cadmium gallium sulfide (Fd-3m, cubic), +2.4% [001] uniaxial strain by r²SCAN → crystal density 4.448 g/cm^3, mean nearest-neighbour distance 2.465 Å, min. S–1NN distance 2.458 Å, maximum distance from S to its first-shell neighbors 2.510 Å, mean ε_trans -1.022 % [observed: unstrained CdGa2S4 (defect chalcopyrite, I-4): density = 4.03 g/cm³]
wurtzite GaSb (P63mc) by GGA-PBE → crystal density 5.296 g/cm^3, mean nearest-neighbour distance 2.688 Å, a-axis lattice constant 4.381 Å, c-axis lattice parameter 7.224 Å, average nearest-neighbor distance at the 4-coordinate Sb site 2.692 Å [observed: GaSb (zincblende, F-43m): density = 5.614 g/cm³]
molybdenum monophosphide (P6_3/mmc, hexagonal), initialized in the wurtzite phase by GGA-PBEsol → crystal density 6.091 g/cm^3, mean nearest-neighbour distance 2.340 Å, a-axis lattice constant 4.053 Å, c-axis lattice parameter 4.866 Å, shortest interatomic distance involving Mo 2.340 Å [observed: MoP (P-6m2): density = 7.34 g/cm³]
dipotassium disulfide (P-62m, hexagonal) by GGA-PBEsol → crystal density 1.996 g/cm^3, mean nearest-neighbour distance 2.640 Å, a-axis lattice constant 8.456 Å, c-axis lattice parameter 5.734 Å, average distance from the S site to its first coordination shell 2.126 Å [observed: density = 1.95 g/cm³, a = 8.49, c = 5.84 Å (X-ray rotation and powder photographs)]
rock-salt GaN (Fm-3m) by GGA-PBEsol → crystal density 7.386 g/cm^3, mean nearest-neighbour distance 2.111 Å, a-axis lattice constant 4.223 Å, shortest interatomic distance involving Ga 2.111 Å [observed: GaN (wurtzite, P63mc): density = 6.15 g/cm³ (300 K)]
CoNi3Si8 (Pm-3m), +0.5% biaxial strain in the (001) plane by GGA-PBE → crystal density 4.806 g/cm^3, mean nearest-neighbour distance 2.333 Å, min. Si–1NN distance 2.326 Å, maximum distance from Si to its first-shell neighbors 2.352 Å, out-of-plane strain normal to (001) -0.529 %
HgZn5Te6 (Pm) by r²SCAN → crystal density 6.039 g/cm^3, mean nearest-neighbour distance 2.657 Å, a-axis lattice constant 7.574 Å, b lattice parameter 4.380 Å, c-axis lattice parameter 10.72 Å, lattice angle β of the conventional cell 90.00 °
MoPF (P-6m2) by rev-vdW-DF2 → crystal density 5.423 g/cm^3, mean nearest-neighbour distance 2.382 Å, a-axis lattice constant 2.845 Å, c-axis lattice parameter 12.75 Å, average distance from the Mo site to its first coordination shell 2.536 Å
VZr3SSe7 (P3m1, trigonal) by PBE+D3(BJ) → crystal density 5.582 g/cm^3, mean nearest-neighbour distance 2.617 Å, a-axis lattice constant 3.645 Å, c-axis lattice parameter 23.51 Å, average nearest-neighbor distance at the 6-coordinate V site 2.540 Å
Fe2SeTe (P-6m2) by GGA-PBE → crystal density 7.545 g/cm^3, mean nearest-neighbour distance 2.523 Å, a-axis lattice constant 4.001 Å, c-axis lattice parameter 5.052 Å, average nearest-neighbor distance at the 8-coordinate Fe site 2.606 Å
Co2PBr (R3m) by GGA-PBE → crystal density 5.297 g/cm^3, mean nearest-neighbour distance 2.214 Å, a-axis lattice constant 3.637 Å, c-axis lattice parameter 18.78 Å, average distance from the Co site to its first coordination shell 2.202 Å
PbHgSe2 (P3m1) by GGA-PBEsol → crystal density 7.064 g/cm^3, mean nearest-neighbour distance 2.719 Å, a-axis lattice constant 4.344 Å, c-axis lattice parameter 8.136 Å, average nearest-neighbor distance at the 4-coordinate Hg site 2.662 Å
LaIr3Si2 (P6/mmm, hexagonal) by GGA-PBEsol → crystal density 12.91 g/cm^3, mean nearest-neighbour distance 2.574 Å, a-axis lattice constant 5.584 Å, c-axis lattice parameter 3.674 Å, average nearest-neighbor distance at the 4-coordinate Ir site 2.444 Å
Ta3SnS8 (Imm2, orthorhombic) by PBE+D3(BJ) → crystal density 6.496 g/cm^3, mean nearest-neighbour distance 2.482 Å, a-axis lattice constant 3.376 Å, b lattice parameter 23.60 Å, c-axis lattice parameter 5.891 Å, average nearest-neighbor distance at the 6-coordinate Sn site 2.599 Å
zirconium orthogermanate (Cmmm, orthorhombic) by GGA-PBEsol (remark: doubtful) → crystal density 5.663 g/cm^3
SrAg2Si2 (I4/mmm) by LDA → crystal density 6.285 g/cm^3, mean nearest-neighbour distance 2.607 Å, a-axis lattice constant 4.302 Å, c-axis lattice parameter 10.27 Å, average nearest-neighbor distance at the 5-coordinate Si site 2.520 Å [observed: density = 5.94 g/cm³ (ThCr2Si2 type, X-ray density, X-ray diffraction), a = 4.383, c = 10.464 Å (X-ray powder diffraction)]
HfZrW2S8 (C2/m) by r²SCAN → crystal density 6.068 g/cm^3, mean nearest-neighbour distance 2.451 Å, a-axis lattice constant 12.30 Å, b lattice parameter 6.715 Å, c-axis lattice parameter 7.354 Å, lattice angle β of the conventional cell 126.4 °
Sr3Zr2HfO9 (P4/mmm, tetragonal) by r²SCAN → crystal density 6.008 g/cm^3, mean nearest-neighbour distance 2.234 Å, a-axis lattice constant 4.135 Å, c-axis lattice parameter 12.41 Å, average nearest-neighbor distance at the 6-coordinate Hf site 2.061 Å
YAl2 (Fd-3m) by GGA-PBEsol → crystal density 3.988 g/cm^3, mean nearest-neighbour distance 2.919 Å, a-axis lattice constant 7.807 Å, average nearest-neighbor distance at the 16-coordinate Y site 3.273 Å [observed: density = 3.933 g/cm³ (X-ray density), a = 7.863 Å (powder XRD)]
B2 cobalt monoaluminide by GGA-PBE → crystal density 6.117 g/cm^3, mean nearest-neighbour distance 2.474 Å, a-axis lattice constant 2.857 Å, average nearest-neighbor distance at the 8-coordinate Co site 2.474 Å [observed: density = 6.1 g/cm³, a = 2.854 Å (β)]
WSi (P-6m2, hexagonal) by GGA-PBE → crystal density 11.69 g/cm^3, mean nearest-neighbour distance 2.527 Å, a-axis lattice constant 3.144 Å, c-axis lattice parameter 3.515 Å, average nearest-neighbor distance at the 6-coordinate Si site 2.527 Å
rutile NbO2 (P42/mnm) by GGA-PBE → crystal density 5.770 g/cm^3, mean nearest-neighbour distance 2.031 Å, a-axis lattice constant 4.964 Å, c-axis lattice parameter 2.917 Å, average nearest-neighbor distance at the 6-coordinate Nb site 2.062 Å [observed: density = 5.9 g/cm³ (rutile type), a = 4.84, c = 2.99 Å (rutile type, powder)]
MnCoPtPd (Pmmm, orthorhombic) by GGA-PBEsol → crystal density 13.02 g/cm^3, mean nearest-neighbour distance 2.644 Å, a-axis lattice constant 3.689 Å, b lattice parameter 3.788 Å, c-axis lattice parameter 3.790 Å, average nearest-neighbor distance at the 12-coordinate Pd site 2.656 Å
Ga2Sb2Se3Te3 (Cm, monoclinic) by PBE+D3(BJ) → crystal density 6.177 g/cm^3, mean nearest-neighbour distance 2.656 Å, a-axis lattice constant 14.88 Å, b lattice parameter 3.919 Å, c-axis lattice parameter 9.379 Å, lattice angle β of the conventional cell 99.76 °